First-principles data

We ran PBE on PtHfSi2 [Pmn2_1, No. 31] and found that its lattice constant a is 4.106 angstrom, its lattice parameter b is 5.770 angstrom, its lattice parameter c is 5.293 angstrom, its density ρ is 11.38 g cm⁻³, its average nearest-neighbor distance ⟨dNN⟩ is 2.596 angstrom and its shortest Si nearest-neighbour distance is 2.540 angstrom.
When AsRuO3 [R3m] (-1.6% biaxial strain in the (0001) plane) is calculated with LDA, the lattice constant a is 5.443 angstrom, the lattice parameter c is 7.247 angstrom, the density ρ is 6.001 g cm⁻³, the average nearest-neighbor distance ⟨dNN⟩ is 1.879 angstrom, the shortest Ru nearest-neighbour distance is 1.966 angstrom and the first-shell Ru bond distance (max.) is 2.039 angstrom.
When tantalum nitride [P-62m, No. 189] is calculated with PBEsol, the lattice constant a is 5.183 angstrom, the lattice parameter c is 2.899 angstrom, the density ρ is 14.40 g cm⁻³, the average nearest-neighbor distance ⟨dNN⟩ is 2.078 angstrom, the shortest N nearest-neighbour distance is 2.039 angstrom and the first-shell N bond distance (max.) is 2.155 angstrom. Measurements on TaN (P-62m) find a = 5.191, c = 2.906 Å (ε, hexagonal) and a density of 13800 kg/m³ (ε, hexagonal).
We ran PBE on L12 trinickel silicide and found that its lattice constant a is 3.505 angstrom, its density ρ is 7.870 g cm⁻³ and its average nearest-neighbor distance ⟨dNN⟩ is 2.479 angstrom. In experiments on it, a = 3.504 Å and the density is 7.857 g/cm³ (X-ray).
When FeVRbF7 [Cmcm, No. 63] is calculated with PBE+U, the lattice constant a is 6.435 angstrom, the lattice parameter b is 10.89 angstrom and the lattice parameter c is 8.110 angstrom.
When ordered Mg0.75Zn0.25Se [R-3m, No. 166] (at 6 GPa) is calculated with PBEsol, the lattice constant a is 3.731 angstrom, the lattice parameter c is 36.54 angstrom, the density ρ is 5.137 g cm⁻³, the average nearest-neighbor distance ⟨dNN⟩ is 2.627 angstrom and the mean bond length between the Se site and its 6 nearest neighbours is 2.638 angstrom.
We ran PBEsol on Ag3Sb [Pm-3m] (at 5 GPa) and found that its lattice constant a is 4.144 angstrom, its density ρ is 10.40 g cm⁻³, its average nearest-neighbor distance ⟨dNN⟩ is 2.930 angstrom, its shortest Sb nearest-neighbour distance is 2.930 angstrom, its first-shell Sb bond distance (max.) is 2.930 angstrom and its volumetric change is -4.282 %. Experiment gives Ag3Sb (phase not stated) at ambient pressure a density of 9.88 g/cm³.
When GeBi2I2 [R-3m, No. 166] (-2.4% biaxial strain in the (0001) plane) is calculated with PBE+D3(BJ), the lattice constant a is 4.199 angstrom, the lattice parameter c is 31.97 angstrom, the density ρ is 7.597 g cm⁻³, the average nearest-neighbor distance ⟨dNN⟩ is 3.034 angstrom, the shortest I nearest-neighbour distance is 3.242 angstrom and the first-shell I bond distance (max.) is 3.242 angstrom.
We ran PBE on NbZr2O6 [P-3m1, No. 164] (+3% biaxial strain in the (0001) plane) and found that its lattice constant a is 3.689 angstrom, its lattice parameter c is 8.445 angstrom, its density ρ is 6.195 g cm⁻³, its average nearest-neighbor distance ⟨dNN⟩ is 2.151 angstrom, its shortest Nb nearest-neighbour distance is 2.104 angstrom and its first-shell Nb bond distance (max.) is 2.214 angstrom.
When Hf2MoC3 [P6_3mc, No. 186] (+1.5% uniaxial strain along [11-20]) is calculated with PBEsol, the lattice constant a is 3.545 angstrom, the lattice parameter c is 15.56 angstrom, the density ρ is 9.466 g cm⁻³, the average nearest-neighbor distance ⟨dNN⟩ is 2.054 angstrom, the shortest Hf nearest-neighbour distance is 2.119 angstrom and the first-shell Hf bond distance (max.) is 2.298 angstrom.
We ran PBEsol on monoclinic zinc tungstate and found that its lattice constant a is 4.671 angstrom, its lattice parameter b is 5.717 angstrom, its lattice parameter c is 4.927 angstrom, its density ρ is 7.905 g cm⁻³, its average nearest-neighbor distance ⟨dNN⟩ is 1.881 angstrom and its β angle of the conventional unit cell is 90.61 °. When ZnWO4 (P2/c) is measured, a = 4.68, b = 5.712, c = 4.933 Å (wolframite, powder x-ray diffraction, on the paper's own axes) and the density is 7.872 g/cm³ (wolframite, 298 K, X-ray diffraction).
When demicheleite-(Cl) (bismuth sulfochloride) [Pnma, No. 62] (-1% biaxial strain in the (001) plane) is calculated with r2SCAN+D3(BJ), the lattice constant a is 7.731 angstrom, the lattice parameter b is 3.948 angstrom, the lattice parameter c is 10.09 angstrom, the density ρ is 5.963 g cm⁻³, the average nearest-neighbor distance ⟨dNN⟩ is 2.717 angstrom and the shortest Cl nearest-neighbour distance is 2.912 angstrom. Measurements on BiSCl (Pnma) find a = 7.751, b = 3.995, c = 9.992 Å (diffraction, on the paper's own axes). Measurements on unstrained BiSCl (Pnma) find a density of 6.04 g/cm³ (298 K, X-ray).
When powellite (calcium molybdate) is calculated with r2SCAN, the lattice constant a is 5.226 angstrom, the lattice parameter c is 11.38 angstrom, the density ρ is 4.274 g cm⁻³, the average nearest-neighbor distance ⟨dNN⟩ is 1.888 angstrom, the shortest O nearest-neighbour distance is 1.776 angstrom and the first-shell O bond distance (max.) is 1.776 angstrom. As measured, it has a = 5.22, c = 11.42 Å (powellite, natural mineral) and a density of 4255 kg/m³ (tetragonal 4/m, single crystal).
When Ni2FeMo [Pmmm, No. 47] (+1% biaxial strain in the (001) plane) is calculated with PBEsol, the lattice constant a is 2.568 angstrom, the lattice parameter b is 3.709 angstrom, the lattice parameter c is 4.981 angstrom, the density ρ is 9.422 g cm⁻³, the average nearest-neighbor distance ⟨dNN⟩ is 2.454 angstrom and the shortest Fe nearest-neighbour distance is 2.490 angstrom.
We ran PBEsol on sodium bismuth sulfide [I4_1/amd, No. 141] (-2% biaxial strain in the (001) plane) and found that its lattice constant a is 5.509 angstrom, its lattice parameter c is 11.72 angstrom, its density ρ is 5.527 g cm⁻³, its average nearest-neighbor distance ⟨dNN⟩ is 2.758 angstrom, its shortest Bi nearest-neighbour distance is 2.758 angstrom and its first-shell Bi bond distance (max.) is 2.801 angstrom.
We ran PBE on Ga3AlO6 [R3] (-3% biaxial strain in the (0001) plane) and found that its lattice constant a is 4.851 angstrom, its lattice parameter c is 13.78 angstrom, its density ρ is 5.892 g cm⁻³, its average nearest-neighbor distance ⟨dNN⟩ is 1.896 angstrom, its shortest O nearest-neighbour distance is 1.866 angstrom and its first-shell O bond distance (max.) is 2.102 angstrom.
We ran r2SCAN on WHfO4 [Cmmm, No. 65] (-3% uniaxial strain along [001]) and found that its lattice constant a is 6.823 angstrom, its lattice parameter b is 7.023 angstrom, its lattice parameter c is 2.960 angstrom, its density ρ is 9.983 g cm⁻³, its average nearest-neighbor distance ⟨dNN⟩ is 2.027 angstrom and its shortest W nearest-neighbour distance is 2.001 angstrom.
When FeRuTe4 [P2/m, No. 10] is calculated with LDA, the lattice constant a is 5.198 angstrom, the lattice parameter b is 3.895 angstrom, the lattice parameter c is 6.235 angstrom, the density ρ is 8.778 g cm⁻³, the average nearest-neighbor distance ⟨dNN⟩ is 2.525 angstrom and the β angle of the conventional unit cell is 90.02 °.
We ran PBEsol on EuHfO2Cl2 [P4mm] and found that its lattice constant a is 3.712 angstrom, its lattice parameter c is 7.261 angstrom, its density ρ is 7.192 g cm⁻³ and its average nearest-neighbor distance ⟨dNN⟩ is 2.410 angstrom.
When zirconium trichloride [P6_3/mcm, No. 193] is calculated with r2SCAN+D3(BJ), the lattice constant a is 6.347 angstrom, the lattice parameter c is 6.004 angstrom, the density ρ is 3.132 g cm⁻³, the average nearest-neighbor distance ⟨dNN⟩ is 2.543 angstrom, the shortest Zr nearest-neighbour distance is 2.543 angstrom and the first-shell Zr bond distance (max.) is 2.543 angstrom. As measured, it has a = 6.36 Å (β-TiCl3 type, X-ray diffraction). As measured, ZrCl3 (phase not stated) has a density of 3 g/cm³ (291 K).
When WMoO6 [P6/mmm] is calculated with LDA, the lattice constant a is 7.359 angstrom, the lattice parameter c is 7.561 angstrom, the density ρ is 5.279 g cm⁻³ and the average nearest-neighbor distance ⟨dNN⟩ is 1.890 angstrom.
When alpha-BeI2 [Ibam] (+1.6% uniaxial strain along [001]) is calculated with PBE+D3(BJ), the lattice constant a is 5.951 angstrom, the lattice parameter b is 11.19 angstrom, the lattice parameter c is 6.072 angstrom, the density ρ is 4.318 g cm⁻³, the average nearest-neighbor distance ⟨dNN⟩ is 2.422 angstrom and the shortest I nearest-neighbour distance is 2.422 angstrom. In the lab, BeI2 (Ibam) shows a = 6.025, b = 11.316, c = 6.035 Å (diffraction, on the paper's own axes). In the lab, unstrained BeI2 (orthorhombic, Ibam) shows a density of 4.325 g/cm³ (298 K).
When Al2NP [P3m1] (+2.4% uniaxial strain along [1-100]) is calculated with PBE, the lattice constant a is 3.545 angstrom, the lattice parameter c is 5.767 angstrom, the density ρ is 2.660 g cm⁻³, the average nearest-neighbor distance ⟨dNN⟩ is 2.037 angstrom, the shortest P nearest-neighbour distance is 2.266 angstrom and the first-shell P bond distance (max.) is 2.374 angstrom.
When alpha-cesium lead triiodide (at 4 GPa) is calculated with PBE, the lattice constant a is 6.035 angstrom, the density ρ is 5.446 g cm⁻³, the average nearest-neighbor distance ⟨dNN⟩ is 3.267 angstrom, the shortest I nearest-neighbour distance is 3.017 angstrom, the first-shell I bond distance (max.) is 3.017 angstrom and the volumetric change is -16.10 %. When CsPbI3 (cubic perovskite, Pm-3m) at ambient pressure is measured, a = 6.289 Å.